Compound, Symmetry, Case, Functional, Remark, Result, experiment
ZrTa, P-3m1, -, PET-OMat-S (machine-learned potential), -, volume per atom 20.7 A^3/atom, -
MgMnAs2, R3m, -, PET-OMat-S (machine-learned potential), -, heat of formation -0.03 eV atom⁻¹, -
CsInOS, "Pmm2, #25", at 3 gigapascals, PBE+D3, -, theoretical lowest direct bandgap 0.563 eV, -
Ga4Al4N3As5, "Pm, #6", -, RPBE, doubtful: it includes the strain energy of another functional's geometry, heat of formation -0.29 eV atom⁻¹, -
ordered Mg0.25Cd0.5Hg0.25Te, "Cm, #8", -, GGA-PBEsol, -, volume per atom 33.9 A^3/atom, -
MnSe, "P63/mmc, #194", at 4 gigapascals, PET-OMat-S (machine-learned potential), not the ground state, volume per atom 17.3 A^3/atom, MnSe (P63mc) at ambient pressure: volume 24.70 Å³/atom (diffraction)
Zn3Pt3Si2, "Pmmm, #47", at 4 gigapascals, GGA-PBEsol, -, volume per atom 13.7 A^3/atom, -
KSbO2S, P4mm, +6.75% shear strain between [001] and [110], GGA-PBEsol, doubtful, DOS within ~0.2 eV of E_F 0.302 states/eV per atom, -
V3NiAl2C, "Fd-3m, #227", -, GGA-PBE, -, length of lattice vector a 11.06 Å, -
wurtzite CdTe, P63mc, -, PBE+D3, -, Debye temperature (elastic) 149.2 K, CdTe (F-43m): Debye temperature 158 K
CoCl2, -, "freestanding sheet, +0.5% in-plane uniaxial strain perpendicular to the shortest lattice vector", GGA-PBE, -, softest optical mode frequency at q = 0 (negative if unstable) 148.8 1/cm, -
Nd5Co19B6, P6/mmm, -, GGA-PBE, 4f levels left out, "theoretical band gap on the k-point mesh, which may exceed the true gap (0 if below 0.1 eV) 0.00 eV", -
Sc4RuZnGa2, "R-3m, #166", -1.5% uniaxial strain parallel to [0001], PET-OMAD-S (machine-learned potential), -, volume per atom 17.3 A^3/atom, -
Na2Fe2Ge2O7, Ama2, -, PBE+U, -, net magnetization 0.00 μB per atom, -
HfTaSe2Te2, -, freestanding sheet, GGA-PBE, doubtful, work function φ 4.67 eV, -
Lu2Pd2Pb, P4/mbm, -, r2SCAN+rVV10, -, DOS within ~0.2 eV of E_F 0.496 states/eV per atom, -